PET-MAD-S 1.6 (machine-learned potential) predicts that rhombohedral ordered Mg₀.₈Zn₀.₂Se (R3m, No. 160) (pressurized to 6 GPa) has an atomic volume of 23.2 Å3/atom.

DFT-PBEsol gives CsMg3ZnPAs2 (Pmm2) an atomic volume of 24.6 Å3/atom.

WC predicts that cubic Mg-Y-Ag compound MgYAg₂ (Fm3̄m, No. 225) has an atomic volume of 20.5 Å3/atom.

vdW-DF3-opt1 predicts that rhombohedral Y-Zr-Co-Al compound Y₃ZrCo₆Al₂ (R3m, No. 160) has an atomic volume of 15.1 Å3/atom.

DFT-HSE06 predicts that orthorhombic ordered Cs₀.₇₅K₀.₂₅I (Cmmm, No. 65) has an atomic volume of 56.3 Å3/atom.

DFT-r2SCAN predicts that MgYAu2 (Fm-3m) has an atomic volume of 20.5 Å3/atom.

DFT-r2SCAN gives tetragonal Ti-Pd compound TiPd (P4/nmm, No. 129) an atomic volume of 15.7 Å3/atom. In experiments on TiPd (Pm-3m), the volume is 16.08 Å³/atom (diffraction).

WC gives pyrite-type PbO2 (Pa-3) an atomic volume of 13.4 Å3/atom. In the lab, PbO2 (P42/mnm) shows a volume of 13.88 Å³/atom (diffraction).

PBEsol+D3(BJ) gives Be6S5O (P31m) an atomic volume of 12.4 Å3/atom.

PBEsol+D3 gives rhombohedral CsRb₂SbF₆ (R3, No. 146) an atomic volume of 20.4 Å3/atom.

PET-OMat-S (machine-learned potential) gives cubic Ir-Cu-Al compound Ir₂CuAl (Fm3̄m, No. 225) an atomic volume of 13.5 Å3/atom.

DFT (LDA) predicts that NaCl-type SrO has an atomic volume of 16.2 Å3/atom. As measured, SrO (Fm-3m) has a volume of 17.01 Å³/atom (diffraction).